Calculated properties

CdZnSe2 (space group P3m1), Te substituting for Se (next to 3 Cd and 1 Zn), 1 in 18
functional: PBE+D3
remark: doubtful: it includes the strain energy of another functional's geometry
ΔE_sub: 0.80 eV

ScInN2 (space group P4/mmm)
functional: GGA-PBEsol
calculated largest energy gap near the Fermi level: 0.557 eV
calculated electronic gap between occupied and empty levels: 0.557 eV

L11 PtPd (space group R-3m), (11-20) surface, 9.6 Å film
functional: EAM (force field)
surface energy σ: 2.21 J/m²

Cu3Al2, (001) film, about 10 Å thick ({103} on the underlying tetragonal axes), with Co for the outermost Al
functional: GGA-PBEsol
remark: doubtful
mean density of states in a window of roughly ±0.2 eV centred on EF: 0.789 states/eV per atom

TiCoCu2 (space group Pmmm)
functional: GGA-PBE
mean density of states in a window of roughly ±0.2 eV centred on EF: 0.617 states/eV per atom
⟨vF⟩: 3.176 10⁵ m/s
near-EF spin polarization: -19.23 %
highest spin magnetic moment among all atomic sites: 0.618 μ_B

LaIr₂As₂ (space group P4/nmm), (100) facet, 4.3 Å thick layer
functional: PET-OMat-S (machine-learned potential)
surface energy σ: 0.86 J/m²

Li₂TiMoO₆ (space group R3)
functional: GGA-PBEsol
a: 5.051 Å
length of lattice vector c: 13.54 Å
volumetric mass density: 4.226 g/cm3
average nearest-neighbor distance ⟨dNN⟩: 1.862 Å
avg. distance from Li to its 6 NNs: 2.121 Å

RbKRe4As4 (space group C2/m)
functional: LDA
mean density of states in a window of roughly ±0.2 eV centred on EF: 0.508 states/eV per atom

chalcopyrite silver indium diselenide
functional: GGA-PBEsol
remark: doubtful: it includes the strain energy of another functional's geometry
formation energy: -0.36 eV/atom
experiment: formation enthalpy -0.6265 eV/atom

monoclinic ZrO2 (space group P21/c)
functional: HSE06@PBE
calculated bandgap: 5.58 eV
experiment: band gap 5.5 eV

In₃Ga₂As₄Sb (space group Imm2), (100) facet, 8.5 Å thick layer
functional: GGA-PBE
IP: 4.64 eV

K₂Li₈TaNbO₁₀ (space group P1)
functional: GGA-PBEsol
remark: doubtful
CBM effective mass: 6.83 m_e